DFT results

r²SCAN+SOC gives Bi2Sc6SbTe3 in #12 (-3% biaxial strain parallel to (001)) a mean atomic volume of 25.3 Å^3/atom. MACE-MPA-0 (machine-learned potential) predicts that YbRuIn2 in Cmcm has a polycrystalline shear modulus in the Voigt-Reuss-Hill approximation of 23.36 GPa, a Hill Young's modulus E_H of 61.14 GPa, a Poisson's ratio (Voigt–Reuss–Hill average) of 0.309, a speed of sound (longitudinal, polycrystalline) of 2.999 km s⁻¹, a shear sound speed (polycrystalline) of 1.578 km s⁻¹ and an elastic Debye temperature θ_D of 186.7 K. r2SCAN meta-GGA gives Zn2Au4FeMn in #123 an a-axis length of 4.352 Å, a unit-cell parameter c of 6.646 Å, a density ρ of 13.58 g/cm^3 and an average nearest-neighbor distance of 2.727 Å. r²SCAN+D3(BJ) gives ZrAs2O6F2 in #164 a density ρ of 3.894 g/cm^3, an average nearest-neighbor distance of 1.705 Å, an a-axis length of 5.711 Å and an average nearest-neighbor distance at the 4-coordinate As site of 1.672 Å. r2SCAN meta-GGA predicts that VCs2Cl5Br in #107 has a mean atomic volume of 31.0 Å^3/atom. vdW-DF3-opt2 predicts that Sn2CuAu7Ag in #8 has a density of states within about 0.4 eV of the Fermi energy of 0.322 states/eV per atom. r²SCAN+rVV10 gives AuBiOSe in P4/nmm a computed electronic band gap of 0.19 eV. rev-vdW-DF2 gives Sn3MgO4 in #107 a mean atomic volume of 17.6 Å^3/atom. DFT (PBEsol) gives Ni2FeB in #62 (+0.5% biaxial strain parallel to (001)) a mean atomic volume of 9.3 Å^3/atom. HSE06 hybrid DFT predicts that NbRuFeIn in F-43m (+1.5% biaxial strain in the (001) plane) has a computed lowest direct band-gap energy E_dir of 1.282 eV, a strain energy per atom of 7.956 meV/atom and an average in-plane stress (tensile positive) of 5.589 GPa. r2SCAN meta-GGA gives AlGa4As3Sb2 in #44 (at a pressure of 1 GPa) a mean atomic volume of 24.7 Å^3/atom. PET-OMat-S (machine-learned potential) gives Mo5Ta2 in #166 a mean atomic volume of 16.4 Å^3/atom. SevenNet-0 (machine-learned potential) predicts that Pt3PdSi4 in #2 (-3% uniaxial strain parallel to [100]) has a strain energy per atom of 3.903 meV/atom and a uniaxial stress σ (positive in tension) of -2.797 GPa. MACE-MPA-0 (machine-learned potential) predicts that In2GaPBi2 in #119 has a formation energy from the elements of -0.03 eV/atom. DFT (PBEsol) predicts that Zn4Pt5Fe in #123 has a min. optical phonon freq. at Γ (imag. as negative) of 42.71 cm-1. r²SCAN+D3(BJ)-ATM+SOC gives C14H4F6N4 in P-1 a mean atomic volume of 10.9 Å^3/atom. In the lab, it shows a volume of 11.05 Å³/atom (100 K, diffraction).